Computed values

Compound	Space group	Case	Theory	Remark	Result	expt.
Pb2ZrTiO6	R3m, No. 160	(0001) plane strained biaxially by +0.5%	MACE-MPA-0+D3(BJ) (machine-learned potential)	-	cell volume per atom 13.8 Å³ per atom	-
B1 ZnO	-	-	DFT-LDA	doubtful: it includes the strain energy of another functional's geometry	relative energy E_rel (reference: P42/mnm structure) 70.26 meV atom⁻¹	-
Pt4Ge3Si3	P-6m2, No. 187	-	GGA-PBEsol	-	formation enthalpy -0.40 eV atom⁻¹	-
LaBi3O8	Cm, No. 8	-	GGA-PBEsol	-	electron band mass 2.09 m0	-
Sr3HfTi2O9	P-3m1, No. 164	-	GGA-PBEsol	-	electron band mass 0.59 m0	-
Mo4SSe4Te3	P3m1, No. 156	(0001) plane strained biaxially by +1%	PET-OMat-S+D3(BJ) (machine-learned potential)	-	cell volume per atom 21.3 Å³ per atom	-
Ti4CrFe2Co	R3m, No. 160	-	r²SCAN	doubtful: it includes the strain energy of another functional's geometry	formation enthalpy -0.16 eV atom⁻¹	-
AsTaSe4	-	sheet	r²SCAN	-	in-plane ⟨Y2D⟩ 46.46 N/m	-
W2NiAl5	P4/mmm, No. 123	-	GGA-PBE	-	net spin moment 0.03 μB per atom	-
Au2CuInSn4	Pmn21, No. 31	-	GGA-PBEsol	-	formation enthalpy -0.08 eV atom⁻¹	-
PtCu2	P-3m1, No. 164	-	revPBE	-	cell volume per atom 13.8 Å³ per atom	-
CoNi4Si10	R-3m, No. 166	-2% strain applied along the [0001] axis	MACE-MPA-0 (machine-learned potential)	-	E_strained − E_unstrained 3.296 meV atom⁻¹; stress along the uniaxial loading direction (positive for tension) -4.057 GPa	-
Ag5Pb2O6	P-31m, No. 162	-3.6% strain applied along the [0001] axis	PET-OMat-S (machine-learned potential)	-	cell volume per atom 15.7 Å³ per atom	unstrained Ag5Pb2O6 (P-31m): volume 15.13 Å³/atom (diffraction)
InAs	-	+6.75% [001]/[110] shear strain	GGA-PBEsol	-	lowest Γ-point phonon frequency excluding acoustic modes (imaginary reported as negative) 203.4 cm^-1	-
Sr2ZrCrO6	P4/mmm, No. 123	-	GGA-PBEsol	-	cell volume per atom 12.6 Å³ per atom	-
InGaAlP3	P3m1, No. 156	-	GW (G0W0@PBE)	-	calculated direct gap Eg,dir 1.832 eV	-
Ge4SSeTe2	Pm	-	r²SCAN+rVV10	-	calculated electronic band gap 0.34 eV	-
In2Al2SbPAs2	P1, No. 1	P1 configuration, 67% heteroatomic pairs	PET-OMAD-S+D3(BJ) (machine-learned potential)	-	bulk modulus B 62 GPa	-
wurtzite ZnSe	-	-	GGA-PBE	-	calculated direct gap Eg,dir 1.193 eV	band gap 2.8 eV (wurtzite, 0 K, direct)
YPb2NbO6	P4/mmm, No. 123	at the lattice parameters of ScPb2NbO6	HSE	-	calculated direct gap Eg,dir 2.110 eV	-
Zr4C3N	R-3m, No. 166	(10-10) plane strained biaxially by -0.8%	GGA-PBE	-	D(E) averaged from about 0.2 eV below to about 0.2 eV above EF 0.163 states/eV per atom; E_strained − E_unstrained 2.784 meV atom⁻¹; avg. in-plane stress (+ = tension) -4.180 GPa	-
Ca2CuO3	Immm, No. 71	-	r²SCAN	-	maximum first-shell O–neighbour separation r_max 1.943 Å	-
TaO2F	P42/mmc, No. 131	at 4.5 GPa	GGA-PBE	-	cell volume per atom 15.0 Å³ per atom	-
Ca2SnO4	Pbam, No. 55	-	GLLB-SC	-	calculated electronic band gap 5.59 eV	band gap 5.05 eV
VWO5	Amm2, No. 38	-	GGA-PBE	-	net spin moment 0.12 μB per atom	-
TiCu	P4/nmm	-1.5% biaxial strain in the (001) plane	DFT-LDA	-	εzz (z normal to the (001) plane) 1.884 %	-
InAl3P2As2	Pm, No. 6	(001) plane strained biaxially by +1.6%	DFT-LDA	-	electron band mass 0.12 m0	-
TiSn3O8	I-42m, No. 121	-	LAK	-	electron band mass 0.38 m0	-
Zn4S3Se	Pm, No. 6	-	PET-OMat-S (machine-learned potential)	-	cell volume per atom 21.0 Å³ per atom	-
InBPSb	R3m	on the lattice of InBPAs	GGA-PBEsol	-	isotropic shear modulus μ (Hill approximation) 41.99 GPa; modulus of elasticity (Hill average) 113.2 GPa; C11 191.0 GPa; C12 82.25 GPa; C13 80.28 GPa; C33 258.6 GPa	-
Bi2Sb4Se3Te6	-	atomically thin sheet, under an in-plane biaxial strain of +4%	HSE	-	ionization potential (IP) 5.66 eV	-
TiPtNi2Si4	Pm, No. 6	-	PET-OMat-S (machine-learned potential)	doubtful: it relaxed to a cell whose proportions differ from the given one's by over 8%	cell volume per atom 13.8 Å³ per atom	-